We ran PBEsol+D3(BJ) on Ga2BAs3 [I-4m2] (+3% biaxial strain in the (001) plane, other dimensions held) and found that its calculated band gap is 0.42 eV.

When hexagonal Pt$_{2}$Te [P6$_{3}$/mmc] ([1$\bar{1}$00] axis strained uniaxially by +4.5%) is calculated with DFT-HSE06, the calculated band gap is 0.00 eV.

We ran sX-LDA on zinc blende GaSb [F$\bar{4}$3m] and found that its calculated band gap is 0.41 eV. As measured, it has a band gap of 0.67 eV (zincblende, 300 K).

When rhombohedral ordered HgS$_{0.25}$Te$_{0.75}$ [R3m] (using the Cd$_{4}$STe$_{3}$ cell parameters) is calculated with HSEsol, the calculated band gap is 0.00 eV.

We ran HISS on monoclinic PbCdBr$_{2}$I$_{2}$ [C2/m] and found that its calculated band gap is 3.77 eV.

When trigonal CaMg$_{2}$As$_{2}$ [P$\bar{3}$m1] (using the CaMg$_{2}$P$_{2}$ cell parameters) is calculated with DFT-HSE06, the calculated band gap is 1.89 eV.

When hexagonal Be$_{5}$Ti [P6/mmm] is calculated with PBEsol+DMFT, the calculated band gap is 0.00 eV.

We ran r2SCAN+D3(BJ)-ATM on monoclinic MgZnSb$_{2}$O$_{7}$ [C2] and found that its calculated band gap is 2.52 eV.

We ran DFT-HSE06 on tetragonal Ga$_{2}$SeI$_{4}$ [I4/mmm] and found that its calculated band gap is 1.73 eV.

We ran ωB97X on tetragonal ordered PbS$_{0.25}$Se$_{0.5}$Te$_{0.25}$ [P4/mmm] (+1% equibiaxial strain in (001)) and found that its calculated band gap is 4.33 eV.

When CaRhP [P63/mmc] is calculated with HSE03, the calculated band gap is 0.00 eV.

When orthorhombic ordered SrS$_{0.25}$Se$_{0.75}$ [Pmmm] is calculated with DFT-r2SCAN, the calculated band gap is 2.69 eV.

When rhombohedral CaGeF$_{6}$ [R$\bar{3}$m] is calculated with vdW-DF2, the calculated band gap is 4.61 eV.

We ran DFT-HSE06 on Rb2LiBi [Cmcm] and found that its calculated band gap is 0.80 eV.

When WPt5 [P-62m] (at 3 GPa) is calculated with HSE12s, the calculated band gap is 0.00 eV.

When monoclinic Ag$_{2}$ZnSiO$_{4}$ [Pc] ([001] axis strained uniaxially by +0.5%) is calculated with DFT-r2SCAN, the calculated band gap is 1.05 eV.

When AlScIrPt [F-43m] is calculated with DFT-r2SCAN, the calculated band gap is 0.00 eV.

When cubic Rh$_{3}$Ir [Pm$\bar{3}$m] ([001] axis strained uniaxially by +1.5%) is calculated with DFT-HSE06, the calculated band gap is 0.00 eV.

We ran DFT-r2SCAN on InGa6P5As2 [R3m] (-1.5% uniaxial strain along [11-20]) and found that its calculated band gap is 0.80 eV.

When trigonal Mo$_{2}$ZrS$_{3}$Te$_{3}$ [P3m1] (using the Hf$_{2}$ZrS$_{3}$Te$_{3}$ cell parameters) is calculated with v2-sregTM, the calculated band gap is 0.00 eV.

We ran DFT-r2SCAN on wurtzite Si$_{0.5}$Ge$_{0.5}$ (under an applied pressure of 1.5 GPa) and found that its calculated band gap is 0.63 eV. Measurements on Si0.5Ge0.5 (alloy, amorphous) find an optical gap of 1.45 eV (film, hydrogenated a-Si,Ge:H, about 50 at.% Ge, glow discharge, Tauc plot).

When Ba2ZrS2Te2 [I4/mmm] is calculated with DFT-HSE06, the calculated band gap is 0.64 eV.

We ran rSCAN on orthorhombic ordered Cd$_{0.5}$Zn$_{0.5}$Se [Pmn2$_{1}$] and found that its calculated band gap is 1.29 eV. In the lab, Cd0.5Zn0.5Se (alloy, F-43m) shows a band gap of 2.1 eV (experimental value quoted from Adachi's 2009 compilation).

We ran HISS on GeSn [Pmna] and found that its calculated band gap is 0.00 eV.